Simulation summary

In the lab, ZnIn2S4 (P63mc) shows a band gap of 2.4 eV (hexagonal, powder, UV-vis diffuse reflectance). r2SCAN+D3(BJ) predicts that ZnIn2S4 in P63mc has a calculated minimum direct energy gap of 0.559 eV. hybrid DFT (HSE06) predicts that the Te_Br defect in a sheet of NiBr2 (sublattice concentration 1/24) (remark: doubtful) has an ionization potential (IP) of 6.5 eV. DFT (r2SCAN) gives the (11-20) surface of HfNb2VC4 in R3m (4.7 Å film) a mean density of states in a window of roughly ±0.2 eV centred on E_F of 0.482 states/eV per atom. DFT (r2SCAN) gives the neutral Sb_Se defect (3-fold site) in a sheet of Sb2Se3 (35-atom host supercell) a calculated largest energy gap near the Fermi level of 0.764 eV and a calculated E_LUMO − E_HOMO of 0.000 eV. DFT (PBEsol) gives TiMoC(100) surface in I-4m2 (8.5 Å thick film) a mean density of states in a window of roughly ±0.2 eV centred on E_F of 0.788 states/eV per atom. DFT (PBE) gives the neutral V_Cd defect (next to 3 S and 1 Te) in Cd2MgZnS3Te in Pm (32-atom host supercell) (remark: doubtful: the moment doesn't fit the electron count, so bands are partly filled on this k-mesh) a total magnetization of the cell of 1.03 μ_B and a maximum spin magnetic moment on a single atom of 0.306 μ_B. DFT (LDA) gives the (0001) surface of α-Ti in P63/mmc (4.6 Å film) a mean density of states in a window of roughly ±0.2 eV centred on E_F of 1.879 states/eV per atom. r2SCANh predicts that the Se_S defect (next to 3 Cd and 1 Mn) in Cd2MnS3 in P3m1 (sublattice concentration 1/12) (remark: not the ground state) has a calculated largest energy gap near the Fermi level of 1.729 eV, a calculated E_LUMO − E_HOMO of 1.729 eV, a total magnetization of the cell of 20 μ_B and a maximum spin magnetic moment on a single atom of 4.494 μ_B. DFT (PBEsol) gives a (110) film of InAs (about 13 Å thick) an ionization potential (IP) of 4.8 eV. HSE06@PBE predicts that a nanosheet of InI in Cmcm (number of layers: 1) has a calculated E_gap of 2.9 eV. revPBE+D3 gives the neutral V_C defect (site 2 of 3) in SiC in Imm2 (30-atom host supercell) a calculated E_LUMO − E_HOMO of 0.000 eV. DFT (PBE) gives Nb3Mn8Al in P3m1 a volume per atom of 13 Å3/atom. DFT (PBE) gives the neutral V_Mn defect in MnS in R-3m (Mn-rich limit, 28-atom supercell) (remark: doubtful) a formation energy E_f of 0.8 eV. TPSS predicts that HfZrO4(110) surface in I41/a (3.6 Å thick film) has an electron affinity (EA) of 2.3 eV. SevenNet-0 (machine-learned potential) predicts that AlBN2 in R3m has a formation energy per atom of -1.0 eV/atom. SevenNet-l3i5 (machine-learned potential) predicts that the neutral Zn_i defect in MgCd3Zn4O8 in P3m1 (32-atom supercell, elemental reference states) has a formation energy E_f of 1.8 eV.